1. chalcopyrite-type LiPN2: DFT-HSE06 formation enthalpy -0.89 eV per atom
2. Rb2SnAs2 (No. 72): DFT-PBE ρ 3.84 g cm⁻³, ΔE vs. competing phases -16 meV per atom, cohesive energy (E_coh) 2.55 eV per atom
3. TlGa3O6 (Cm): a calculation of effective masses (r2SCAN on HSE06's structure, without spin-orbit coupling) effective hole mass m_h* along the direction of smallest mass 1.96 m_e, hole effective mass in the heaviest direction 8.18 m_e, energy separation between the highest and second-highest valence bands at the VBM k-point 0.23 eV, closest approach in energy of the next band to the lowest conduction band in the vicinity of the CBM 3.60 eV, minimum splitting between the top two valence bands near the VBM 0.00 eV
4. Hf4Zr4N (No. 164): PBEsol, fully quasi-harmonic average linear CTE at room temperature from full quasi-harmonic PBEsol calculations 7.3 ppm/°C
5. hexagonal antiperovskite Ba3SbN (P63/mmc): DFT-HSE06 computed band-gap energy 1.48 eV
6. CaTm2S4 (No. 62): Boltzmann equation in r2SCAN r2SCAN BTE coherent share of κ_lat at room temperature 5 %, directionally averaged lattice thermal conductivity κ_L at room temperature from the r2SCAN phonon BTE 3.63 W/m·K, maximum-to-minimum directional phonon thermal conductivity ratio at room temperature from the r²SCAN functional 2.1, lowest directional κ_L at room temperature (r2SCAN) 2.58 W/m·K, r2SCAN average phonon linewidth-to-frequency ratio at room temperature 1.8 %
7. Ag2HgTiS4 (No. 82): r2SCAN+rVV10 ρ 5.33 g cm⁻³, ΔE vs. competing phases 53 meV per atom, cohesive energy (E_coh) 3.66 eV per atom
8. beta-TeI: an independent-particle absorption spectrum (r2SCAN+rVV10, shifted to G0W0's gap) optical absorption coefficient α at 1064 nm 0.00 per μm, Δn(1064 nm) 0.595, optical constant n at 1064 nm 3.61, computed absorption onset relative to the band gap 0.40 eV
9. Cs2SnAs2 (No. 72): DFT-HSE06 computed band-gap energy 1.68 eV
10. Pa5Si3 (No. 193): DFT-r2SCAN ρ 11.21 g cm⁻³, ΔE vs. competing phases 90 meV per atom, cohesive energy (E_coh) 6.11 eV per atom, density of states at the Fermi level 1.29 per eV per atom
11. tetragonal TlS (I4/mcm): time-dependent LDA position of the main maximum of −Im(1/ε) in TD-DFT 15.6 eV
12. SrRu2As2 (I4/mmm): DFT-r2SCAN magnetization M 0.00 μB/atom
13. Ba2W3As3 (No. 187): r2SCAN+rVV10 transport spin polarization (negative if minority spins dominate) 0.0 %, rms Fermi velocity 4.75 10⁵ m/s, smallest unscreened plasma frequency for any polarisation direction 1.05 eV, electron mean free path–resistivity product λρ_0 72.9 10⁻¹⁶ Ω m², (ρλ)_min (best transport axis) 34.7 10⁻¹⁶ Ω m², ρλ figure of merit along the least favorable axis 162.4 10⁻¹⁶ Ω m²
14. Li2PdF6 (No. 162): r2SCAN+rVV10 formation enthalpy -2.31 eV per atom
15. Sm2Zr3F16 (P422): r2SCAN, of the electrons alone, at long wavelengths index of refraction 1.821, double refraction 0.519
16. SnSeS (No. 11): DD-r2SCANH with spin-orbit coupling DD-r²SCANH direct–fundamental gap difference E_g,dir − E_g 0.23 eV
17. VW2B4 (No. 71): DFT-r2SCAN integrated solar absorptance A_sol of an optically flat surface 33 %, −ε′/ε″ (633 nm) 0.47, 633 nm reflectivity 64 %, polarization contrast in reflectance at 633 nm 9 points, principal plasma energy ratio ħω_p,mid/ħω_p,max 0.96
18. PbS2 (No. 140): DFT-r2SCAN magnetization M 0.00 μB/atom
19. RbSnF3 (No. 59): r2SCAN+rVV10 volume per atom 20.7 Å³/atom; vs measured: RbSnF3 (P21/c): volume = 20.64 Å³/atom (296 K, diffraction)
20. Na5AgBiAs (No. 187): DFT-r2SCAN ρ 4.08 g cm⁻³, ΔE vs. competing phases 48 meV per atom, cohesive energy (E_coh) 2.12 eV per atom, density of states at the Fermi level 0.01 per eV per atom
21. LaYS3 (R3c): DFT-r2SCAN magnetization M 0.00 μB/atom
22. V3S8 (No. 164): DFT-r2SCAN volume per atom 18.7 Å³/atom
23. MgTa2O3N2 (Cmcm): DFT-HSE06 computed band-gap energy 3.15 eV
24. ScPd2Be2Al (No. 65): isotropic Eliashberg theory in PBEsol isotropic Migdal–Eliashberg critical temperature 3.7 K
25. CaSnS2 (No. 141): DFT-HSE06 computed band-gap energy 0.99 eV
26. Zn2SiH2F6 (Cmce): the Bethe-Salpeter equation (on r2SCAN's bands) E_b^BSE (lowest singlet exciton) 2.105 eV, first bright exciton energy above S_1 0.000 meV, energy of the first non-dark singlet exciton relative to the lowest singlet 0.000 meV, total oscillator strength of the lowest bright exciton 5.47 per nm³, lowest bright exciton oscillator strength for optimally polarised light 16.4 per nm³, exciton singlet–triplet splitting 548.3 meV
27. Sr2BiScO6 (No. 148): G₀W₀@r2SCAN (with r2SCAN's spin-orbit coupling added) computed direct QP gap (G₀W₀+SOC) 4.37 eV, computed energy difference between the lowest direct and fundamental quasiparticle gaps (G₀W₀ including spin–orbit coupling) 0.00 eV
28. CsF5 (No. 44): DFT-HSE06 computed minimum direct band gap 4.48 eV
29. Nb7Bi (No. 200): DFT-r2SCAN magnetization M 0.00 μB/atom
30. Na2PbO3 (No. 12): DFT-r2SCAN electron Fröhlich coupling constant α 1.42, large electron polaron binding energy 83.8 meV, Fröhlich coupling constant for holes 6.51, mean longitudinal optical phonon energy ħω_LO 58 meV, electronic dielectric constant used for the polaron calculation 3.99, static dielectric constant used in the polaron calculation 10.9
31. NaIrTe2 (No. 166): r2SCAN+rVV10 magnetization M 0.00 μB/atom
32. BaBr2Cl4 (No. 139): DFT-r2SCAN (remark: without LO-TO splitting) highest-frequency Γ mode without LO–TO splitting 284 cm⁻¹